Simulation summary

vdW-DF-cx gives the (100) surface of HfVO4 in C2/m (12.1 Å film) an ionization potential of 4.31 eV. MACE-MPA-0+D3(BJ) (machine-learned potential) gives Al₄In₂PSb₅ in Aem2 a volume of 28.9 Å³/atom. r2SCAN predicts that the Sc₅ZrP₆ (010) surface in C2/m (11.1-Å-thick slab) has an electronic DOS in a window of about ±0.2 eV centered on the Fermi energy of 0.229 states/eV per atom. r2SCAN gives the SrMg₂InSn (100) surface in I4mm (4.7-Å-thick slab) a mean nearest-neighbour (NN) spacing of 2.963 Å, a film thickness measured between the outermost atomic centers of 2.495 Å and a shortest interatomic distance d_min of 2.857 Å. PBEsol predicts that magnesium incorporated on the gallium sublattice in D03 Fe₃Ga (sublattice concentration 1/8) has an electronic DOS in a window of about ±0.4 eV centered on the Fermi energy of 1.018 states/eV per atom, a DOS spin polarization near E_F of -25.64 %, a net spin magnetization integrated over the cell of 47.86 μ_B and a largest local spin magnetic moment μ_spin of 2.393 μ_B. TM gives the BaNCOI (001) surface in Pnma (11.8-Å-thick slab) (remark: doubtful: the result may have an error that comes from the set-up or the analysis) a theoretical electronic band gap of 3.94 eV. PET-OMat-S (machine-learned potential) predicts that Mn₃Ge₂ in R3̄m has a K_0 of 102 GPa. LDA gives the TiRuCoAl (110) surface in F4̄3m (6.3-Å-thick slab) (remark: doubtful: it includes the strain energy of another functional's geometry) a specific surface energy of 2.80 J/m2. r2SCAN predicts that La substituting for Ca in Sr2CaTaO6 in P21/c (1 in 4) has a length of lattice vector a of 5.832 Å, a unit-cell parameter b of 5.998 Å, a lattice parameter c of 10.13 Å, a ⟨d⟩ from the doped site to its 6 NNs of 2.361 Å and a change in cell volume per atom of 1.219 %. revTPSS gives a neutral native cadmium interstitial in Cd₃HgSe₃Te in P3m1 (32-atom supercell, referenced to the pure elements) (remark: doubtful: it includes the strain energy of another functional's geometry) an E_form of 0.58 eV. HSE12s gives a neutral vacant boron site in ScAl₂B₆ in P6/mmm (simulation box of 54 atoms) an electronic DOS in a window of about ±0.4 eV centered on the Fermi energy of 0.154 states/eV per atom. PBEsol gives the KRh₂P₂ (101) surface in I4/mmm (11.1-Å-thick slab) an electronic DOS in a window of about ±0.2 eV centered on the Fermi energy of 0.491 states/eV per atom. M05-2X predicts that Ga2AlInAs3Sb in Cm has a theoretical electronic band gap of 2.89 eV. r2SCAN gives alpha-WP₂ an electronic DOS in a window of about ±0.4 eV centered on the Fermi energy of 0.297 states/eV per atom. MACE-MPA-0 (machine-learned potential) gives gold incorporated on the gallium sublattice in MAX-phase V₂GaC (sublattice concentration 1/8) a substitution energy E_sub of 0.53 eV. r2SCAN gives bismuth incorporated on the antimony sublattice in Zr₅Al₂Sb in Fmmm (sublattice concentration 1/4) an electronic DOS in a window of about ±0.4 eV centered on the Fermi energy of 1.048 states/eV per atom. LDA predicts that Cr3CN in Cmcm has an electronic DOS in a window of about ±0.2 eV centered on the Fermi energy of 0.917 states/eV per atom. HSE06 gives Ti₃GaO in Cmcm a theoretical electronic band gap of 0.00 eV. Experiment gives it a band gap of 0 eV (metallic, no gap). PET-OMAD-S (machine-learned potential) gives the CsCl-type ScPt (110) surface (9.2-Å-thick slab) a specific surface energy of 1.22 J/m2. r2SCAN gives a neutral Rh vacancy in MoRh2Co in I4/mmm (32-atom cell, from the pure elements) an E_form of 2.76 eV. r2SCAN predicts that a neutral zinc antisite on the tellurium site (site 3 of 3) in MgZn₃SeTe₃ in R3m (32-atom supercell, referenced to the pure elements) has an E_form of 3.74 eV. r2SCAN gives the (110) surface of RhPd8 in I4/mmm (17.4 Å film) an electronic DOS in a window of about ±0.2 eV centered on the Fermi energy of 2.064 states/eV per atom. HSE06 gives a neutral vacant platinum site (site 1 of 4) in YPt₉Ga₂ in P4/mmm (simulation box of 24 atoms) an electronic DOS in a window of about ±0.4 eV centered on the Fermi energy of 0.443 states/eV per atom. PBEsol+DMFT gives Ru substituting for W in 2H-WTe2 in P63/mmc (25% Ru) a largest lasting magnetic moment of any d shell in the paramagnetic regime of 0.257 μ_B and a maximum short-time (τ = 0) d-shell moment of 1.447 μ_B. PBEsol predicts that Cu substituting for Au in CaPdAuAg in I-4m2 (1 in 8) has a substitution energy E_sub of 1.04 eV. HSE12s+SOC gives a neutral vacant titanium site (site 2 of 2) in Ti₆GaSi in P6̄m2 (simulation box of 24 atoms) an electronic DOS in a window of about ±0.4 eV centered on the Fermi energy of 0.664 states/eV per atom. r2SCAN predicts that a neutral Pt vacancy (site 2 of 2) in Y4RuPt3 in P4/mmm (32-atom cell) has an avg. 1NN radial relaxation around the defect (+ outward, − inward) of -0.002 Å. PBEsol predicts that the W₃Mo (100) surface in P4/nmm (7.9-Å-thick slab) has a work function φ of 4.20 eV. r²SCAN+SOC predicts that As substituting for P in BaIr8P4 in P-1 (1 in 8) (remark: doubtful: it includes the strain energy of another functional's geometry) has a substitution energy E_sub of 1.02 eV. PBEsol gives the (11-20) surface of BaSr2Ca4 in P3m1 (6.0 Å film) a work function φ of 2.65 eV. OFR2 gives P substituting for As in GaAlAsSb in P-4m2 (1 in 8) a theoretical maximum bandgap in the neighbourhood of the Fermi energy of 0.651 eV and a theoretical E_gap (HOMO-LUMO) of 0.651 eV. PBEsol predicts that D022 NbAl3 in I4/mmm has a volume of 15.6 Å³/atom.